formula	symmetry	case	method	remark	result	lab value
wurtzite InP	-	-0.8% [112̄0] uniaxial strain	DFT-r2SCAN	-	atomic volume 25.7 A^3/atom	unstrained InP (F-43m): volume 25.41 Å³/atom (diffraction)
AgLuSe₃Sr	Cmcm	-	SevenNet-0 (machine-learned potential)	-	modulus of rigidity (Hill average) 11.34 GPa; modulus of elasticity (Hill average) 31.42 GPa; Voigt-Reuss-Hill Poisson ratio ν_VRH 0.385; aggregate compressional wave velocity VP 3.027 km/s; aggregate shear-wave velocity VS 1.309 km/s; θD from elastic constants 149.8 K	-
Ba₂O₄Pt	Pbam	-	DFT-r2SCAN	-	atomic volume 16.2 A^3/atom	-
KSnH	Ama2	-	AFQMC	-	crystal binding energy relative to isolated atoms 2.423 eV per atom	-
C₃S₂	Cmce	at a pressure of 2 GPa	HSE06+D3	without LO-TO splitting	highest phonon wavenumber at q = 0 (without LO–TO splitting) 2239 cm-1	-
ordered In₀.₆₂₅Al₀.₃₇₅Sb	R3m	-	DFT-PBEsol	-	lowest zone-center optical phonon frequency (negative if imaginary) 19.58 cm-1	-
CuHfIr₂	P4/mmm	-	DFT-r2SCAN	-	density 17.51 g/cc; mean nearest-neighbour distance 2.734 Å; unit-cell parameter a 3.982 Å; c lattice constant 3.747 Å; average Ir-site bond length (12 nearest neighbors) 2.761 Å	-
O₆Sc₂SnZn	R3	+1% [0001] uniaxial strain	DFT-HSE06	-	calculated band gap Eg 4.82 eV	-
ordered Ga₀.₂Al₀.₈P	Imm2	-	DFT-r2SCAN	-	ΔHf -0.70 eV per atom	-
B₄InN₅	Imm2	at a pressure of 3 GPa	DSH	-	calculated band gap Eg 3.77 eV	-
BBe₂F₂FrO₃	R32	-	mBEEF	-	calculated band gap Eg 6.31 eV	-
RhV₂W	P4/mmm	-	BLYP	-	calculated band gap Eg 0.00 eV	-
Ag₂TaW₃	Cmmm	-	DFT-HSE06	-	calculated band gap Eg 0.00 eV	-
Au₂BaMgZn₂	P3̄m1	-	DFT-HSE06	-	N(E) within ~0.2 eV of EF 0.413 states/eV per atom	-
Ag₇Sn	Fm3̄m	(111)-plane biaxial strain: +1.5%	DFT-HSE06	-	calculated band gap Eg 0.00 eV	-
white tin (Sn)	-	+3% [110] uniaxial strain	optB88-vdW	-	N(E) within ~0.2 eV of EF 0.525 states/eV per atom; average electron speed at the Fermi level 12.15 10⁵ m/s; orientationally averaged unscreened plasma frequency 8.781 eV; product of resistivity and electron mean free path, averaged over directions 8.459 10⁻¹⁶ Ω m²; energy relative to the unstrained structure 3.493 meV/atom; uniaxial stress σ (positive in tension) 1.391 GPa	-
PtRh₅	P4/mmm	-	DFT-HSE06	doubtful: it includes the strain energy of another functional's geometry	ΔHf 0.00 eV per atom	-
K₂NiO₂S₂Sr₂	I4/mmm	-	DFT-r2SCAN	-	N(E) within ~0.2 eV of EF 0.129 states/eV per atom; spin polarization near the Fermi level -65.49 %; maximum site-projected spin moment 1.620 Bohr magnetons	-
LaZnHfAs3	P21/m	-	DFT-r2SCAN	-	unit-cell parameter a 8.075 Å; unit-cell edge length b 3.972 Å; c lattice constant 8.932 Å; density 7.300 g/cc; mean nearest-neighbour distance 2.642 Å; conventional-cell β 105.3 °	-
RhZnCu4	F-43m	-	PET-MAD-S 1.6 (machine-learned potential)	-	ΔHf 0.01 eV per atom	-
BGa₃P₄	R3m	+2% [0001] uniaxial strain	r2SCAN+D3(BJ)-ATM	doubtful	relative permittivity εr (electronic contribution, averaged over directions) 9.657; long-wavelength refractive index n∞ averaged over polarisation directions 3.107	-
AgBrCl₃In	P1	-	DFT-r2SCAN	-	lowest zone-center optical phonon frequency (negative if imaginary) 26.00 cm-1; relative permittivity εr (electronic contribution, averaged over directions) 2.989; long-wavelength refractive index n∞ averaged over polarisation directions 1.729	-
Li₃Se₂TaTe₂	Cmm2	-	LAK	doubtful: it includes the strain energy of another functional's geometry	ΔHf -0.97 eV per atom	-
KAuCl2	P63/mmc	-	DFT-PBEsol	-	K0 11 GPa	-